With r2SCAN+rVV10, we obtain for B2 CsF a formation energy per atom of -2.87 eV per atom. When CsF (Fm-3m) is measured, the formation enthalpy is -554.8 kJ/mol (298 K, thermochemical table).